Calculated properties

Crystal  Functional  Remark  Result  observed
boron-doped Si–10% Ge alloy grown at 400 °C with a dopant concentration of 10^19.55 cm⁻³  VASP (PBEsol with hybrid band edges)  in holes, at the solubility limit  log₁₀ of the upper limit on doping in cm⁻³ 17.24  -
MgSiO$_3$ ilmenite  r²SCAN  -  V/N 8.8 Å^3/atom  volume 8.75 Å³/atom (diffraction)